DFT results

compound; space group; system; lab value; functional; remark; compression modulus [GPa]
cubic Ag3Pt; Pm-3m; constrained to the Ag3In lattice; -; PET-OMat-S (machine-learned potential); -; 59
cubic Sc3GaC; Pm-3m; -; -; PET-MAD-S 1.6 (machine-learned potential); -; 109
Ge3BrI5; P3m1; -; -; optB88-vdW; -; 18
cubic AgPb; Pm-3m; -; -; MACE-MPA-0 (machine-learned potential); -; 45
orthorhombic ordered AlAs0.5Sb0.5; Pmn21; constrained to the Ga2AsSb lattice; -; DFT (PBEsol); -; 66
cubic RuSi2; Fm-3m; -; -; PET-OMat-S (machine-learned potential); doubtful: the cell is unstable against strain in DFT; 168
CsCl-type InRh; Pm-3m; -; -; PET-OMat-S (machine-learned potential); -; 143
rhombohedral ZnInPS; R3m; -; -; PET-OMAD-S (machine-learned potential); -; 66
cubic Re3MoO12; Im-3m; -; -; DFT (PBEsol); -; 253
YIn2GaO6; R3; -; -; SevenNet-0 (machine-learned potential); -; 146
monoclinic Hf2Ta3C5; C2/m; -; -; PET-MAD-S 1.6 (machine-learned potential); -; 243
Ir; -; -; bulk modulus 373 GPa (fcc, 298 K, from elastic constants); SCAN; -; 406
cubic Na2CdSi; F-43m; -; -; DFT (PBE); -; 33
monoclinic PtNi3GeSi3; Pm; -; -; SevenNet-l3i5 (machine-learned potential); -; 156
monoclinic TaW2N3; Cm; -; -; MACE-MPA-0 (machine-learned potential); -; 405
spinel CdAl2Se4; -; -; CdAl2Se4 (defect chalcopyrite, I-4): bulk modulus 52.1 GPa (second-order Birch-Murnaghan fit, high-pressure X-ray diffraction); r2SCAN meta-GGA; -; 72
orthorhombic SrCaAsBr; Pmm2; constrained to the SrCaAsI lattice; -; PET-OMat-S (machine-learned potential); -; 13
monoclinic CoMnV2O7; C2; -; -; SevenNet-l3i5 (machine-learned potential); -; 99
cubic perovskite CsCdBr3; -; -; -; SevenNet-0 (machine-learned potential); -; 26
trigonal YScAlN3; P3m1; -; -; PET-OMat-S+D3(BJ) (machine-learned potential); -; 199
trigonal ZrSeTe; P3m1; -; -; PBE+D3(BJ); -; 32
monoclinic YNbO4; P2/c; -; -; SevenNet-l3i5 (machine-learned potential); -; 140
Li2BiNbO6; R3; -; -; CHGNet 0.3.0 (machine-learned potential); -; 95
TiNbMoSi6; P2; -; -; MACE-MPA-0 (machine-learned potential); -; 218
tetragonal Ni2AuSn; P42/mmc; -; -; MACE-MPA-0 (machine-learned potential); -; 143
wurtzite HgS; -; constrained to the CdS lattice; unstrained HgS (cinnabar, P3121): bulk modulus 19.4 GPa (powder, compressibility data); DFT (PBE); -; 58
cubic perovskite SrZrO3; -; -; SrZrO3 (Pnma): bulk modulus 157 GPa (powder, quoted from McKnight et al. and Knight and Bull); r2SCAN meta-GGA; -; 167
Li3Nb2Ir3B; R3m; -; -; PET-OMat-S (machine-learned potential); -; 175
bcc Sb; -; -; Sb (R-3m): bulk modulus 36.9 GPa (piston displacement); DFT (PBEsol); -; 71
orthorhombic Fe4CoPdNi2; Amm2; -; -; EAM (force field); -; 140
face-centered cubic Zr; -; -; Zr (P63/mmc): bulk modulus 91 GPa (polycrystal, crystal bar); LAK; -; 85
tetragonal Ca2TiZrO6; P4/mmm; -; -; r2SCAN meta-GGA; -; 180